DFT results

Crystal  Symmetry  observed  Method  Cell volume per atom [Å³/atom]
AgBr7  P-1  -  r2SCAN+rVV10  31
Sr2LiSi3  Fddd  -  DFT (r2SCAN)  24
Rh6YCaB4  Pmmm  -  DFT (r2SCAN)  13
La2NiCu3Ge4  P-4m2  -  DFT (r2SCAN)  18
MoFeNi2  I-4m2  -  DFT (r2SCAN)  12
Ag2Ba3Si4  C2/m  -  DFT (r2SCAN)  27
ZnRu2MgY4  R-3m  -  DFT (r2SCAN)  22
BiSr4NTe  I4mm  -  r2SCAN+rVV10  31
Hf2Na5F13  C2/m  volume = 13.40 Å³/atom (293 K, diffraction)  DFT (r2SCAN)  13
CaBa8  I4/mmm  -  DFT (r2SCAN)  64
PtCo2S4  Fd-3m  -  DFT (r2SCAN)  15
Ir2Mg4GeSi  P-6m2  -  DFT (r2SCAN)  17
Ca2Zn2Ge  C2/m  -  DFT (r2SCAN)  23
BiNa2AsTe4  P2/m  -  r2SCAN+rVV10  30
C10H6Cl2O2  P212121  -  r2SCAN+rVV10  11
Ga2InZn2  I4/mmm  -  DFT (r2SCAN)  19
coronene (C24H12)  -  volume = 9.85 Å³/atom (diffraction)  r2SCAN+rVV10  9
K2ScCrS4  P2/m  -  DFT (r2SCAN)  22
ScCu2Ga2  P4/nmm  -  DFT (r2SCAN)  16
Fe2TeSe  P4mm  -  r2SCAN+rVV10  23
AuYSi  Pmmm  AuYSi (P63mc): volume = 20.03 Å³/atom (diffraction)  DFT (r2SCAN)  21
Fe3OF7  Cc  -  r2SCAN+U  14
Ba2Ni2ClF7  P21/m  volume = 15.37 Å³/atom (diffraction)  r2SCAN+U  16
Y3Au4Si2  C2/m  -  DFT (r2SCAN)  21